DFT results

## HgIn (P-6m2, #187)
PBE results
cell volume per atom: 27.2 Å³ per atom
observed: HgIn (R-3m): volume = 24.25 Å³/atom (diffraction)